First-principles data

Formula	Symmetry	Case	Theory	Remark	Result	expt.
Si3Ge2Sn	I-4m2	-3.6% uniaxial strain along [001]	vdW-DF3-opt2	-	elastic strain energy 8.295 meV/atom; stress along the uniaxial loading direction (positive for tension) -2.993 GPa	-
Ru₃As₂	P-3m1, trigonal	-	DFT (LDA)	-	ΔE_f -0.07 eV atom⁻¹	-
Fe₂SnGe	Fm-3m, cubic	-	DFT-HSE06	-	DOS near E_F (about ±0.2 eV) 0.162 states/eV per atom; mean Fermi velocity ⟨v_F⟩ 6.462 10⁵ m/s	-
SrPdH₄	Immm, orthorhombic	-	DFT-PBEsol	-	mean clamped-ion dielectric constant 5.864; n_∞ (orientational average) 2.421	-
Ag₂Al₂Se₃S	C2, monoclinic	-	DFT-PBEsol	doubtful	mean clamped-ion dielectric constant 7.038; n_∞ (orientational average) 2.653	-
HgPb₃S₃Se	R3m, rhombohedral	-	DFT-r2SCAN	-	hole eff. mass (directional harmonic avg.) 0.553 m₀	-
AgInGeTe₄	I-4, tetragonal	-	DFT-r2SCAN	doubtful	mean clamped-ion dielectric constant 9.372; n_∞ (orientational average) 3.061	-
Cu₂InGaSe₄	I-4, tetragonal	-	DFT-PBEsol	-	mean atomic volume 24.2 A^3/atom	-
ZrNi₄Zn	F-43m, cubic	-	MS-B86bl	-	ΔE_f -0.42 eV atom⁻¹	-
Zn₂SeTe	P-4m2, tetragonal	uniaxial [001] strain of +1%	CHGNet 0.3.0 (machine-learned potential)	-	mean atomic volume 26.6 A^3/atom	-
chalcopyrite magnesium silicon phosphide	-	uniaxial [110] strain of +1%	SevenNet-0 (machine-learned potential)	-	elastic strain energy 0.447 meV/atom; stress along the uniaxial loading direction (positive for tension) 0.675 GPa	-
HfTiNi₂Ge₄	P4mm, tetragonal	-	DFT-HSE06	-	mean atomic volume 15.1 A^3/atom	-
Nb₃Si₅As	C2, monoclinic	-	DFT-HSE06	-	lowest zone-center optical phonon frequency (negative if imaginary) 150.9 cm⁻¹	-
ScZrTaO₆	P4₂nm, tetragonal	(001)-plane biaxial strain: +2.4%	B1WC	-	computed energy gap 4.66 eV	-
zinc-blende indium phosphide	-	(110)-plane biaxial strain: +1%	DFT-PBEsol	-	lowest zone-center optical phonon frequency (negative if imaginary) 287.9 cm⁻¹	-
Ba₄MgTe₅	R-3m, rhombohedral	-	DFT-PBEsol	-	elastic Debye temperature θ_D 171.8 K	-
InB₃N₃As	R3m, rhombohedral	-	r2SCAN+rVV10	-	DOS near E_F (about ±0.2 eV) 0.079 states/eV per atom	-
epsilon-indium monoselenide	P-6m2, hexagonal	uniaxial [11-20] strain of +1%	rVV10	-	mean atomic volume 30.8 A^3/atom	-
tetragonal hafnium oxide	-	(100)-plane biaxial strain: +2.4%	DFT-r2SCAN	-	elastic strain energy 10.52 meV/atom; average in-plane normal stress (+ tensile, − compressive) 5.868 GPa	-
FeGe2	I4/mcm	-2.4% uniaxial strain along [001], other dimensions held	DFT (LDA)	-	DOS near E_F (about ±0.2 eV) 0.514 states/eV per atom; DOS spin polarization near E_F -27.11 %; largest local magnetic moment (spin contribution) 1.146 μ_B; elastic strain energy 7.944 meV/atom; stress along the uniaxial loading direction (positive for tension) -8.312 GPa	unstrained FeGe2 (I4/mcm): ordered moment 1 μB (for Fe, 4.2 K, approximate)
Ta₃B₂	P4/mbm, tetragonal	-	DFT-r2SCAN	-	mass per unit volume 14.91 g cm⁻³; average nearest-neighbour interatomic distance 2.240 Å; unit-cell edge length a 6.183 Å; unit-cell parameter c 3.289 Å; mean first-shell distance at the Ta site 2.587 Å	density 15 g/cm³ (X-ray), a = 6.184, c = 3.286 Å (tetragonal, U3Si2 type)
CaBiAsO₆	P312, trigonal	-	MACE-MPA-0 (machine-learned potential)	-	K_0 102 GPa	-
SrAl2Te4	Cccm	-	DFT-PBEsol	-	static k value 11.6	-
tritin tetroxide	P2₁/c, monoclinic	under uniaxial strain of +2% in the [001] direction, other dimensions fixed	r2SCAN+rVV10	without LO-TO splitting	highest Γ-point phonon frequency 704 cm⁻¹	Sn3O4 (monoclinic, P21/c): highest zone-centre phonon 700 cm⁻¹ (film, 295 K, Raman)